Simulation summary

* Pt3Bi4Te2 in P31m, (0001) surface: RPBE adsorption energy of CO by RPBE 0.00 eV, adsorption energy of COOH by RPBE 0.37 eV, adsorption energy of CO less that of COOH by RPBE -0.37 eV
* Rb$_{2}$TiSi$_{6}$O$_{15}$ in Cc: DFT (r2SCAN) bulk modulus 41 GPa
* MgCd$_{3}$S$_{4}$ in P-43m: hybrid DFT (HSE06) calculated least direct gap 2.67 eV, calculated band gap with spin-orbit coupling 2.64 eV
* MgP2 in C2/c, (10-1) surface: DFT (r2SCAN) surface energy 0.7 J/m²
* Pt13B2 in P-1, (-112) surface: DFT (r2SCAN) surface energy 1.3 J/m²
* Ti$_{3}$GaC$_{2}$ MAX phase: DFT (r2SCAN) shear modulus 137 GPa, Young's modulus 324 GPa
* Ga$_{3}$SiCN$_{3}$ in Pm, (010) facet: r²SCAN+rVV10 (remark: may be polar) surface energy 2.6 J/m²
* Sr$_{2}$SnO$_{4}$ in Cmce, interstitial Se (Se$_\text{i}$): the study of a defect (r²SCAN, against HSE06's band edges) defect's formation energy in mid-gap, under the growth that favours it 3.59 eV, interstitial's formation energy in mid-gap, from its element 3.08 eV
* Sr8As5I in I-4: hybrid DFT (HSE06) calculated least direct gap 2.13 eV
* infinite-layer SrCuO2 in P4/mmm: DFT (r2SCAN) formation energy -1.9 eV per atom
* GdFe$_{3}$(BO$_{3}$)$_{4}$ in P3$_{1}$21: r²SCAN+U volume 10 Å³ per atom [experiment: volume 9.90 Å³/atom (90 K, diffraction)]
* Sc2Ti2N3 in C2/m, (31-1) surface: the study of adsorption in HSE06+D4 (starting from r²SCAN's structures) adsorption energy of O by HSE06+D4 -3.11 eV
* Hg$_{2}$CdSeS$_{2}$ in I-4m2: r²SCAN+rVV10 density 6.86 g/cm³, energy above competing phases 30 meV/atom, cohesive energy 2.34 eV/atom
* PdGeTe$_{4}$ in P2/m: r²SCAN+rVV10 elongation of the equilibrium shape 1, flatness of the equilibrium shape 1.54, share of the equilibrium shape on its main form of face 34 %, mean surface energy of the equilibrium shape 0.43 J/m², formation energy of a 5 nm particle -0.081 eV per atom, sphericity of the equilibrium shape 0.89
* FeAsS in P21/c: hybrid DFT (HSE06) calculated least direct gap 1.66 eV, calculated band gap with spin-orbit coupling 1.30 eV [experiment: band gap 0.78 eV]
* CdMnTeO$_{6}$ in P312, (0001) facet: r²SCAN+U surface energy 0.9 J/m²
* CrCd4Zn3Sn8Sb16 in I-4: r²SCAN+rVV10 net magnetic moment 0.1 μB per atom
* Ag3Hg2In3Te8 in P-4, neutral Hg vacancy: r²SCAN+rVV10 change of the net moment by a vacancy 0.00 μB
* BaCd$_{2}$O$_{3}$ in Pmmn: HSE06 with spin-orbit coupling where it matters, over all directions mean electron effective mass 0.30 electron masses
* PbMg(BO$_{3}$)$_{2}$ in R-3: r²SCAN+rVV10 net magnetic moment 0.0 μB per atom
* Hf$_{2}$TcOs in Fm-3m, (110) facet: DFT (r2SCAN) surface energy 2.7 J/m²
* C$_{2}$O$_{3}$F$_{2}$ in P2$_{1}$2$_{1}$2$_{1}$: r²SCAN+rVV10 volume 12 Å³ per atom [experiment: volume 13.26 Å³/atom (diffraction)]
* In$_{4}$AsP$_{3}$ in Amm2: DFT (r2SCAN) density 4.93 g/cm³, energy above competing phases 5 meV/atom, cohesive energy 3.20 eV/atom
* Li$_{6}$AuIn in R-3m: r²SCAN+rVV10 calculated band gap 0.0 eV